DFT results

DFT (r2SCAN) predicts that AgZr2 [I4/mmm, #139] has a V/N of 21.3 Å^3/atom. In the lab, it shows a volume of 21.08 Å³/atom (diffraction).

DFT-PBE gives NiS3 [P21, #4] a V/N of 24.8 Å^3/atom.

r2SCAN+rVV10 predicts that Bi2AgNaTe4 [P2/m, #10] has a V/N of 30.4 Å^3/atom.

r2SCANh gives barium ferrate [Pnma, #62] a V/N of 15.1 Å^3/atom. When BaFeO4 (Pnma) is measured, the volume is 15.08 Å³/atom (diffraction).

DFT (r2SCAN) predicts that KTmPt4 [F-43m] has a V/N of 18.7 Å^3/atom.

DFT (r2SCAN) gives Ga3MnTi4 [I4/mcm, #140] a V/N of 15.9 Å^3/atom.

DFT (r2SCAN) predicts that La3RuTl [Pm-3m] has a V/N of 32.5 Å^3/atom.

DFT (r2SCAN) gives FeBi2KO6 [R3, #146] a V/N of 13.6 Å^3/atom.

DFT-PBE predicts that Na4TaO4Cl [P-1] has a V/N of 15.0 Å^3/atom.

DFT (r2SCAN) predicts that ScPtAs [P63mc] has a V/N of 17.8 Å^3/atom.

HSEsol predicts that CdCsSb [P-6m2, #187] has a V/N of 39.2 Å^3/atom.

DFT-PBE gives Sn3Pt2IrHf3 [Imm2, #44] (NM calculation) a V/N of 21.7 Å^3/atom.

DFT-PBE predicts that KB2F7 [P-421m, #113] has a V/N of 15.0 Å^3/atom.

DFT (r2SCAN) gives PdNaKF6 [P4/nmm, #129] a V/N of 16.2 Å^3/atom.

DFT (r2SCAN) gives cesium auride [P-62m, #189] a V/N of 42.4 Å^3/atom. Measurements on CsAu (Pm-3m) find a volume of 38.60 Å³/atom (293 K, diffraction).

DFT (r2SCAN) gives CeBC [Cmcm, #63] a V/N of 13.6 Å^3/atom.

DFT-PBE predicts that Mg3Dy [Fm-3m, #225] has a V/N of 24.5 Å^3/atom. In experiments on it, the volume is 24.27 Å³/atom (diffraction).

r2SCAN+rVV10 predicts that SnK4 [Im-3m, #229] has a V/N of 58.7 Å^3/atom.

r2SCAN+rVV10 gives FeCuCs2O4 [I-4, #82] a V/N of 17.6 Å^3/atom.

DFT (r2SCAN) gives Au2YbSi2 [I4/mmm, #139] a V/N of 18.5 Å^3/atom.

DFT (r2SCAN) gives OsP4H4 [C2/m, #12] a V/N of 11.8 Å^3/atom.

DFT (r2SCAN) gives CuPt [Pm-3m, #221] a V/N of 13.4 Å^3/atom.

r2SCAN+rVV10 gives CdTl2Te2 [Ibam, #72] a V/N of 35.0 Å^3/atom.

DFT-PBE predicts that HgAu2Cs2 [Ibam, #72] has a V/N of 44.3 Å^3/atom.

DFT (r2SCAN) predicts that Fe2CaSrO6 [Cm, #8] has a V/N of 10.9 Å^3/atom.

hybrid DFT (HSE06) gives MnSi2O5 [C2/c, #15] a V/N of 9.8 Å^3/atom.

DFT-PBE gives jacobsite (manganese ferrite) a V/N of 10.8 Å^3/atom. Experimentally, it has a volume of 10.96 Å³/atom (diffraction).

r2SCAN+D4 gives Ag2S [C2/c] a V/N of 19.0 Å^3/atom. In the lab, Ag2S (P21/c) shows a volume of 18.95 Å³/atom (diffraction).

DFT (r2SCAN) predicts that Ir3GdB2 [P6/mmm, #191] has a V/N of 13.4 Å^3/atom.

DFT (r2SCAN) predicts that NaMoS2 [P-1] has a V/N of 17.3 Å^3/atom.

DFT (r2SCAN) gives TaMgAcBaO6 [I-4, #82] a V/N of 13.4 Å^3/atom.

DFT-PBE gives Sn2RhTm2 [C2/m, #12] a V/N of 23.6 Å^3/atom.